DFT results

EAM (force field) predicts that hcp Ag (P63/mmc) (+1.5% biaxial strain in the (0001) plane, other dimensions held) has an energy relative to the unstrained cell of 5.502 meV/atom and a mean in-plane stress, positive in tension of 3.279 GPa.

PET-MAD-S 1.6 (machine-learned potential) gives CrB-type YGe (Cmcm) a volume of 22.9 Å³/atom.

PBE gives Ti (P6/mmm) a mean Fermi velocity of 2.209 10⁵ m/s.

PBEsol0 gives cubic ScPb2TaO6 (Fm-3m) a calculated smallest direct gap of 4.693 eV.

PBE gives CdPbSeTe (P3m1) a density of 5.813 g/cm³, a mean distance to the nearest neighbour of 2.852 Å, a lattice constant a of 4.447 Å, a lattice constant c of 8.779 Å and a mean distance from the Pb site to its 4 nearest neighbours of 3.134 Å.

PBE+D3(BJ) predicts that B2NP (Cm) (+1.2% uniaxial strain along [001]) has a longest distance from N to its first shell of neighbours of 1.546 Å and a mean transverse strain of -0.300 %.

LDA predicts that barium titanium tin oxide (Ba2TiSnO6) (I4/mmm) (on the lattice of Sr2TiSnO6) has a static dielectric constant of 21.1.

r2SCAN gives MnPdPt3Ni3 (P4mm) (remark: doubtful: it includes the strain energy of another functional's geometry) a formation energy of -0.18 eV/atom.

PBEsol predicts that strontium palladium cadmium oxide (Sr2PdCdO4) (P4/mmm) has a formation energy of -1.60 eV/atom.

PBEsol predicts that potassium cadmium antimonide (KCdSb) (P4/nmm) has a lattice constant a of 4.766 Å, a lattice constant c of 8.221 Å, a density of 4.860 g/cm³ and a mean distance to the nearest neighbour of 3.145 Å. When it is measured, a = 4.778, c = 8.277 Å (tetragonal, powder XRD).

r2SCAN predicts that Cd5ZnS3Se3 (P3m1) (-0.5% biaxial strain in the (0001) plane) has an energy relative to the unstrained cell of 0.481 meV/atom and a mean in-plane stress, positive in tension of -0.447 GPa.

PET-OMat-S (machine-learned potential) predicts that lead zinc sulfide (PbZnS2) (R3m) has an elastic constant C11 of 63.93 GPa, an elastic constant C12 of 29.84 GPa, an elastic constant C13 of 19.37 GPa, an elastic constant C33 of 46.01 GPa and an elastic constant C44 of -12.15 GPa.

SevenNet-0+D3(BJ) (machine-learned potential) gives ordered BaZr0.5Ti0.5O3 (Pmm2) (-1% biaxial strain in the (001) plane) an energy relative to the unstrained cell of 2.765 meV/atom and a mean in-plane stress, positive in tension of -3.154 GPa.

PBE0@PBE gives strontium tin oxide (SrSnO2) (R3m) a calculated band gap of 3.36 eV.

PBEsol predicts that ordered CdS0.25Se0.75 (Cm) (+2% uniaxial strain along [010]) has a calculated band gap of 0.58 eV.

r2SCAN predicts that rubidium potassium chromium fluoride (RbK2CrF7) (P4/mbm) has a largest spin moment on one atom of 1.960 μB.

HSE06 gives a sheet of WSSe (+2% biaxial strain in its plane) a calculated band gap of 1.79 eV.

PBEsol gives orthorhombic BaF2 a formation energy of -3.84 eV/atom. Measurements on BaF2 (Fm-3m) find a formation enthalpy of -1215 kJ/mol, or -4.198 eV/atom (single crystal, 298 K).

PBE+U gives melilite-type Eu2MgSi2O7 a volume of 14.3 Å³/atom. When it is measured, the volume is 13.84 Å³/atom (293 K, diffraction).

PBEsol predicts that intermetallic In3La (Pm-3m) has a volume of 26.2 Å³/atom.

PBE gives indium gallium aluminum arsenide (InGaAlAs3) (P3m1) (remark: without LO-TO splitting) a highest zone-center phonon of 344 cm-1.

PET-OMat-S (machine-learned potential) gives hcp Nb (P63/mmc) a lowest optical phonon at the zone centre (negative if imaginary) of -75.05 cm⁻¹.

SCAN predicts that copper aluminum chromium sulfide (CuAlCr4S8) (F-43m) (at 8 GPa) has a largest spin moment on one atom of 2.903 μB. In the lab, CuAlCr4S8 (F-43m) at ambient pressure shows an ordered moment of 2.2 μB (for Cr, 2 K, powder neutron diffraction).

PBEsol predicts that beryllium lanthanum antimonide (Be3La2Sb4) (P-6m2) has a density of states within about 0.2 eV of the Fermi level of 0.292 states/eV per atom.